r²SCAN run on LiNi2BiO4 in C2/m finished: net magnetic moment μ = 0.12 μ_B/atom
PBE+U run on MnV₂SnO₆ in P2₁/m finished: net magnetic moment μ = 0.10 μ_B/atom
r²SCAN run on Pb₂FeNbO₆ in Pmm2 finished: net magnetic moment μ = 0.50 μ_B/atom
r²SCAN run on Cd₆MnO₈ in Fm3̄m finished: net magnetic moment μ = 0.20 μ_B/atom
r²SCAN run on Cs₂Cu₃FeO₄ in Ibam finished: net magnetic moment μ = 0.50 μ_B/atom
r²SCAN run on FePt₂Ni in P4/mmm, at 1.5 GPa finished: net magnetic moment μ = 1.29 μ_B/atom
PBEsol run on PdIrCo₄Pt₂ in P2/m finished: net magnetic moment μ = 1.06 μ_B/atom
PBE run on Fe₃NiB₄ in Imm2 finished: net magnetic moment μ = 0.44 μ_B/atom
TPSS run on Mn₂CoPd in P4/mmm finished: net magnetic moment μ = 2.28 μ_B/atom
WC run on HfCo₅NiGe₆ in Cmm2, at 10 GPa finished: net magnetic moment μ = 0.00 μ_B/atom
LDA run on MoVS₂Se₂ in P3m1, +3% biaxial strain in the (0001) plane finished: net magnetic moment μ = 0.11 μ_B/atom
r²SCAN run on V2Al4O9 in Pbam finished: net magnetic moment μ = 0.00 μ_B/atom
LAK run on Fe5CdO8 in F-43m finished: net magnetic moment μ = 1.00 μ_B/atom
LDA run on Fe₃CoPtNi in P3m1 finished: net magnetic moment μ = 1.63 μ_B/atom
LDA run on TaTiO₄ in Cmmm finished: net magnetic moment μ = 0.00 μ_B/atom
PBE run on RuCo₅Ni in Cm, -2.4% uniaxial strain along [010] finished: net magnetic moment μ = 1.23 μ_B/atom
PBE run on FeCoPtNi in Pmm2 finished: net magnetic moment μ = 1.37 μ_B/atom [expt.: Fe0.25Co0.25Ni0.25Pt0.25 (alloy, Fm-3m): saturation moment per atom 1.464 μB (magnetization isotherm at 50 K)]
r²SCAN run on LaFe3B4O12 in R32, +0.75% biaxial strain in the (0001) plane (remark: not the ground state) finished: net magnetic moment μ = 0.75 μ_B/atom
PBE run on ordered Ba₀.₇₅Sr₀.₂₅CoO₃ in Pm, spins alternating (001) planes finished: net magnetic moment μ = 0.00 μ_B/atom
r²SCAN run on ZnMnNiO₄ in P4₃22 finished: net magnetic moment μ = 0.14 μ_B/atom [expt.: ZnMnNiO4 (spinel, Fd-3m): saturation moment per atom 0.124 μB]
r²SCAN run on L12 PtNi₃ finished: net magnetic moment μ = 0.71 μ_B/atom [expt.: saturation moment per atom 0.415 μB (Cu3Au type, 0 K, ordered state)]
PBE run on Mn₃Ni₃Sn₂ in Pm, +1.2% uniaxial strain along [100] finished: net magnetic moment μ = 0.56 μ_B/atom [expt.: unstrained Ni1.5Mn1.5Sn (alloy, Fm-3m): saturation moment per atom 1 μB (3 K, SQUID M(H) extrapolated from 7 T to zero field)]
PBE+U run on Sb₂MnFeO₆ in R3 finished: net magnetic moment μ = 0.10 μ_B/atom
PBEsol run on Heusler FeCo₂In, -1% uniaxial strain along [111] finished: net magnetic moment μ = 1.27 μ_B/atom
PBE run on Co₂Pt₃PdNi₂ in Pmm2 finished: net magnetic moment μ = 0.86 μ_B/atom
optB88-vdW run on Fe2Si in P63/mmc, at 6 GPa finished: net magnetic moment μ = 0.97 μ_B/atom
PBEsol run on Ta4Co6RhCu in Cm, -2.4% biaxial strain in the (100) plane finished: net magnetic moment μ = 0.18 μ_B/atom
PBE+U run on CrV3O6F2 in Amm2 finished: net magnetic moment μ = 0.58 μ_B/atom
PBE+U run on Cs₂KNiF₆ in Fm3̄m finished: net magnetic moment μ = 0.30 μ_B/atom
PBE run on MnCoPtPd in Pmm2 finished: net magnetic moment μ = 0.00 μ_B/atom
HSE06 run on Cd₂MnSeTe₂ in Imm2, -3% biaxial strain in the (001) plane, other dimensions held finished: net magnetic moment μ = 0.83 μ_B/atom
rSCAN run on ReNiGe in F4̄3m finished: net magnetic moment μ = 0.92 μ_B/atom